Simulation summary

At the DFT-LDA level, tetragonal MoN4TiZr2 (I-4m2, #119) (+2% equibiaxial strain in (001)) shows an electronic DOS in a window of about ±0.2 eV centered on the Fermi energy of 0.583 states/eV per atom.
At the r2SCAN meta-GGA level, monoclinic NbPdSi5W2 (Cm, #8) shows an electronic DOS in a window of about ±0.2 eV centered on the Fermi energy of 0.413 states/eV per atom.
At the DFT (PBEsol) level, hexagonal RhRu9 (P-6m2, #187) (+1.2% equibiaxial strain in (0001)) shows an electronic DOS in a window of about ±0.2 eV centered on the Fermi energy of 0.857 states/eV per atom, an energy relative to the unstrained structure of 7.996 meV per atom and a mean in-plane normal stress in the tension-positive convention of 7.931 GPa.
According to rVV10, monoclinic HgSeSnTe (Pm, #6) has an electronic DOS in a window of about ±0.2 eV centered on the Fermi energy of 0.434 states/eV per atom.
According to WC, hexagonal CaCu5 (P6/mmm, #191) (lattice parameters set to CaZn5 values) has an electronic DOS in a window of about ±0.2 eV centered on the Fermi energy of 0.432 states/eV per atom.
According to DFT (PBEsol), PtCuSn2 (P-3m1) (-1.6% biaxial strain in the (0001) plane) has an electronic DOS in a window of about ±0.2 eV centered on the Fermi energy of 0.335 states/eV per atom, a mean magnitude of the group velocity on the Fermi surface of 9.715 10⁵ m/s and a mean in-plane normal stress in the tension-positive convention of -2.675 GPa.
According to rVV10, trigonal C2Ge2Si3Ta (P3m1, #156) has an electronic DOS in a window of about ±0.2 eV centered on the Fermi energy of 0.358 states/eV per atom.
According to DFT (PBE), rhombohedral Co3PdSi4 (R3, #146) (lattice parameters set to Co3NiSi4 values) has an electronic DOS in a window of about ±0.2 eV centered on the Fermi energy of 0.406 states/eV per atom.
According to WC, tetragonal MnS4Sr2 (I4/mmm, #139) (ε_biax = +3.6% in the (001) plane, all other strains zero) has an electronic DOS in a window of about ±0.2 eV centered on the Fermi energy of 0.536 states/eV per atom, a spin polarization around the Fermi energy of 23.31 % and a highest spin magnetic moment among all atomic sites of 3.134 Bohr magnetons.
At the PW91 level, TiMo3 (Cmmm) shows an electronic DOS in a window of about ±0.2 eV centered on the Fermi energy of 0.906 states/eV per atom and a mean magnitude of the group velocity on the Fermi surface of 4.283 10⁵ m/s.
At the PW91 level, diamond-cubic Ge (remark: doubtful) shows an electronic DOS in a window of about ±0.2 eV centered on the Fermi energy of 0.028 states/eV per atom.
According to DFT (PBE), cubic Fe4N (P-43m, #215) (remark: doubtful) has an electronic DOS in a window of about ±0.2 eV centered on the Fermi energy of 1.137 states/eV per atom.
According to revPBE, hexagonal NZr (P63/mmc, #194) (+2.25% equibiaxial strain in (10-10)) has an electronic DOS in a window of about ±0.2 eV centered on the Fermi energy of 0.303 states/eV per atom.
At the MS2 level, MoSi2-type Au2Al (I4/mmm) shows an electronic DOS in a window of about ±0.2 eV centered on the Fermi energy of 0.238 states/eV per atom and a mean magnitude of the group velocity on the Fermi surface of 11.57 10⁵ m/s.
At the WC level, hexagonal HfN2W (P-6m2, #187) (-1.6% strain applied along the [0001] axis) shows an electronic DOS in a window of about ±0.2 eV centered on the Fermi energy of 0.356 states/eV per atom.
At the DFT (PBE) level, tetragonal As2Hg2Sr (I4/mmm, #139) shows an electronic DOS in a window of about ±0.2 eV centered on the Fermi energy of 0.401 states/eV per atom.
According to DFT (PBE), V (Im-3m) has an electronic DOS in a window of about ±0.2 eV centered on the Fermi energy of 1.804 states/eV per atom, a mean magnitude of the group velocity on the Fermi surface of 3.855 10⁵ m/s, a polarization-averaged intraband plasma energy of 8.009 eV and a direction-averaged resistivity scaling figure of merit (ρ0λ) of 3.510 10⁻¹⁶ Ω m². Experiment gives it a plasma energy of 4.92 eV (from infrared Drude fit, optical).
At the revPBE level, tetragonal Co3Fe2Ni3 (P-4m2, #115) shows an electronic DOS in a window of about ±0.2 eV centered on the Fermi energy of 0.736 states/eV per atom, a spin polarization around the Fermi energy of -51.45 % and a highest spin magnetic moment among all atomic sites of 2.712 Bohr magnetons.
According to r2SCAN meta-GGA, CuFe (P-6m2) (-3% biaxial strain in the (10-10) plane) has an electronic DOS in a window of about ±0.2 eV centered on the Fermi energy of 0.564 states/eV per atom, a mean magnitude of the group velocity on the Fermi surface of 4.565 10⁵ m/s, a spin polarization around the Fermi energy of -48.86 %, a highest spin magnetic moment among all atomic sites of 2.786 Bohr magnetons, an energy relative to the unstrained structure of 16.99 meV per atom and a mean in-plane normal stress in the tension-positive convention of -7.076 GPa. Experimentally, unstrained Fe0.5Cu0.5 (alloy, Fm-3m) has an ordered moment of 2.35 μB (for Fe, low-temperature saturation magnetization).
According to DFT-LDA, hexagonal N2O2Sc2W (P-6m2, #187) has an electronic DOS in a window of about ±0.2 eV centered on the Fermi energy of 0.343 states/eV per atom.
According to DFT-LDA, NaCl-type SbSn (+3% equibiaxial strain in (001)) has an electronic DOS in a window of about ±0.2 eV centered on the Fermi energy of 0.485 states/eV per atom, a mean magnitude of the group velocity on the Fermi surface of 12.73 10⁵ m/s, an energy relative to the unstrained structure of 22.95 meV per atom and a mean in-plane normal stress in the tension-positive convention of 3.995 GPa.
At the TPSS level, SbO2 (P42/mnm) shows an electronic DOS in a window of about ±0.2 eV centered on the Fermi energy of 0.312 states/eV per atom.
According to TPSS, cubic FeHfO6Sr2 (Fm-3m, #225) has an electronic DOS in a window of about ±0.2 eV centered on the Fermi energy of 0.385 states/eV per atom, a spin polarization around the Fermi energy of -100 % and a highest spin magnetic moment among all atomic sites of 1.644 Bohr magnetons.
According to DFT (PBE), orthorhombic Ge2Si2Ti3V (Pmmm, #47) (+0.8% equibiaxial strain in (001)) (remark: doubtful: the average over energy may be far from the value at the Fermi level itself, and can even change the other way) has an electronic DOS in a window of about ±0.2 eV centered on the Fermi energy of 0.679 states/eV per atom.
At the r2SCAN meta-GGA level, tetragonal BrH5Rb2Sn2 (P4/mmm, #123) (at 1 gigapascals) (remark: doubtful) shows an electronic DOS in a window of about ±0.2 eV centered on the Fermi energy of 0.060 states/eV per atom.
According to DFT (PBEsol), tetragonal InLiO (P4/mmm, #123) (at 10 gigapascals) has an electronic DOS in a window of about ±0.2 eV centered on the Fermi energy of 0.130 states/eV per atom.
According to DFT-LDA, rhombohedral AsRh4Sb (R-3m, #166) has an electronic DOS in a window of about ±0.2 eV centered on the Fermi energy of 0.394 states/eV per atom.
According to DFT (PBEsol), orthorhombic CoMoNbRu (Pmmm, #47) has an electronic DOS in a window of about ±0.2 eV centered on the Fermi energy of 1.096 states/eV per atom and a mean magnitude of the group velocity on the Fermi surface of 4.315 10⁵ m/s.
According to DFT (PBEsol), Si3C2 (Cm) (+1.6% uniaxial strain along [010], other dimensions held) has an electronic DOS in a window of about ±0.2 eV centered on the Fermi energy of 0.154 states/eV per atom.
At the DFT (PBEsol) level, rhombohedral BiFe2LaO6 (R32, #155) (at 2.5 gigapascals) shows an electronic DOS in a window of about ±0.2 eV centered on the Fermi energy of 0.567 states/eV per atom, a spin polarization around the Fermi energy of -62.48 % and a highest spin magnetic moment among all atomic sites of 2.578 Bohr magnetons.
According to DFT (PBEsol), LaH3 (Fm-3m) (+1% uniaxial strain along [110]) (remark: doubtful) has an electronic DOS in a window of about ±0.2 eV centered on the Fermi energy of 0.036 states/eV per atom.
According to DFT (PBE), rhombohedral LiNiOS (R3m, #160) has an electronic DOS in a window of about ±0.2 eV centered on the Fermi energy of 0.639 states/eV per atom and a mean magnitude of the group velocity on the Fermi surface of 2.569 10⁵ m/s.